Simulation summary

Task: estimate the DFT-HSE06 result for BiSrO3 (C2/c).
Answer: calculated largest spacing between adjacent energy levels near the Fermi level 1.400 eV and calculated highest occupied to lowest unoccupied eigenvalue gap 1.400 eV

Q: What does r2SCAN+SOC give for a neutral Ti-on-Pd antisite (site 3 of 5) in TiPd14Sn (P4/mmm) (32-atom cell)?
A: The near-Fermi-level density of states (DOS, window half-width ≈ 0.4 eV) is 0.800 states/eV per atom.

Q: What does DFT-HSE06 give for a neutral O interstitial in LiLa2FeO6 (R-3) (40-atom cell) (remark: not the ground state)?
A: The calculated largest spacing between adjacent energy levels near the Fermi level is 2.410 eV, the calculated highest occupied to lowest unoccupied eigenvalue gap is 2.410 eV, the net spin magnetic moment per cell is 12 μ_B and the maximum site-projected spin moment is 2.724 μ_B.

Q: What does r2SCAN+rVV10 give for Ti substituting for In (site 1 of 3) in Sc5In3N8 (R3m) (1 in 9)?
A: The calculated largest spacing between adjacent energy levels near the Fermi level is 0.968 eV and the calculated highest occupied to lowest unoccupied eigenvalue gap is 0.000 eV.

Task: estimate the RS-DDH result for a neutral O vacancy (site 4 of 6) in LaTa3O9 (Pnma) (52-atom cell).
Answer: calculated largest spacing between adjacent energy levels near the Fermi level 3.104 eV and calculated highest occupied to lowest unoccupied eigenvalue gap 1.256 eV
When undoped LaTa3O9 (perovskite) is measured, the band gap is 3.87 eV.

Q: What does DFT-PBEsol give for a (10-10) film of Y3PSe2 (about 14 Å thick ({211} on the underlying cubic axes), with Sc for the outermost Y)?
A: The near-Fermi-level density of states (DOS, window half-width ≈ 0.2 eV) is 0.486 states/eV per atom.

Q: What does DFT-HSE06 give for Mo2Sc2C3 (P-1)?
A: The near-Fermi-level density of states (DOS, window half-width ≈ 0.4 eV) is 0.261 states/eV per atom.

Task: estimate the r2SCAN+D3(BJ) result for SnHf3Se6Te2 (Cm).
Answer: near-Fermi-level density of states (DOS, window half-width ≈ 0.4 eV) 0.158 states/eV per atom

Q: What does DFT-HSE06 give for Al substituting for Fe in Zr3FeN (Cmcm) (1 in 6) (remark: doubtful: it includes the strain energy of another functional's geometry)?
A: The substitution energy is -1.5 eV.

Q: What does DFT-PBEsol give for the (010) surface of Pb4SnS4Se (Imm2) (11.8 Å film)?
A: The ionisation energy is 4.3 eV.

Task: estimate the DFT-r2SCAN result for C_O (site 1 of 3) in Ruddlesden-Popper Fe2Sr3O7 (sublattice concentration 1/28).
Answer: substitution energy 6.4 eV

Task: estimate the DFT (LDA) result for Al2Se5 (C2/m).
Answer: calculated bandgap energy 1.2 eV

Task: estimate the DFT-r2SCAN result for neutral V_B in Ir2Ca3B (C2/c) (24-atom supercell, elemental reference states).
Answer: defect formation energy 1.6 eV

Q: What does DFT-r2SCAN give for the (10-10) surface of Os2B3 (P63/mmc) (5.1 Å film)?
A: The workfunction is 5.2 eV.

Q: What does DFT (LDA) give for a free-standing 2D crystal of Cr2MnO8 (P-3) (1L)?
A: The maximum site-projected spin moment is 2.670 μ_B.

Task: estimate the DFT (LDA) result for a (010)-oriented CrAgSrTe3 surface (P21/m) (6.3 Å thin film).
Answer: workfunction 4.2 eV

Q: What does DFT (LDA) give for MoZr2Ge6 (C222)?
A: The near-Fermi-level density of states (DOS, window half-width ≈ 0.4 eV) is 0.333 states/eV per atom.

Task: estimate the r2SCAN+SOC result for As_Ge in Co3Ti2Ge (P63/mmc) (sublattice concentration 1/6).
Answer: near-Fermi-level density of states (DOS, window half-width ≈ 0.4 eV) 1.023 states/eV per atom

Q: What does HISS give for a (100)-oriented PdRhHf4 surface (Cmmm) (9.2 Å thin film)?
A: The calculated bandgap energy is 0.0 eV.

Task: estimate the DFT-r2SCAN result for a (010)-oriented NiVGe surface (Pnma) (3.6 Å thin film).
Answer: surface energy γ 2.0 J m⁻²

Q: What does AM05 give for CsO3Cl (R3m)?
A: The E_form is -0.8 eV per atom.
Measurements on CsO3Cl (R3m) find a formation enthalpy of -412 kJ/mol (at 298 K).

Q: What does DFT-r2SCAN give for the (100) surface of NbRuAu (Cmcm) (9.2 Å film)?
A: The near-Fermi-level density of states (DOS, window half-width ≈ 0.2 eV) is 0.775 states/eV per atom.

Q: What does DFT (LDA) give for a (110)-oriented GaPd2Y surface (Pnma) (7.6 Å thin film)?
A: The near-Fermi-level density of states (DOS, window half-width ≈ 0.2 eV) is 0.533 states/eV per atom.

Q: What does vdW-DF-cx give for a free-standing 2D crystal of diindium pentatelluride(II) (layer count 2)?
A: The ionisation energy is 5.1 eV.

Task: estimate the DFT-r2SCAN result for Sb_Sn (site 1 of 4) in ordered Sn0.25Si0.25Ge0.5 (P3m1) (sublattice concentration 1/12).
Answer: a-axis lattice constant 4.117 Å, c-axis lattice parameter 27.24 Å, ⟨dNN⟩ (dopant site, 4-fold coordination) 2.637 Å and relative change in volume per atom 0.353 %

Task: estimate the DFT-PBEsol result for a (110)-oriented Al5ZnCo4 surface (P4/mmm) (6.0 Å thin film).
Answer: surface energy γ 2.0 J m⁻²

Q: What does DFT-r2SCAN give for neutral V_Sc (next to 3 In, 10 Sc and 2 Te) in In3Sc10Te3 (P-62m) (calculated in a cell of 32 atoms) (remark: doubtful: the result may have an error that comes from the set-up or the analysis)?
A: The average outward movement of the atoms coordinating the defect site is -0.002 Å.

Task: estimate the PET-MAD-S 1.6 (machine-learned potential) result for a (100)-oriented ordered CdSn0.5Ge0.5P2 surface (I-4) (11.6 Å thin film).
Answer: surface energy γ 0.8 J m⁻²

Q: What does r2SCAN+D3(BJ) give for a free-standing 2D crystal of GaRhSe3 (P21/m) (1L)?
A: The ionisation energy is 5.8 eV.

Task: estimate the DFT-r2SCAN result for a (10-10) thin film of MoVSi (thickness: approx. 12 Å, indexing: ordered cell, substitution: Hf for outermost V).
Answer: near-Fermi-level density of states (DOS, window half-width ≈ 0.2 eV) 0.542 states/eV per atom

Q: What does DFT-PBEsol give for a (100)-oriented SnFr2I4 surface (I4/mmm) (9.2 Å thin film)?
A: The electron affinity χ is 3.4 eV.

Q: What does PBEsol+DMFT give for NiPd2Co (R3m)?
A: The maximum long-time d-shell magnetic moment in the paramagnetic phase is 1.649 μ_B, the maximum instantaneous local moment of a d shell is 1.938 μ_B and the quasiparticle mass renormalisation is 3.584.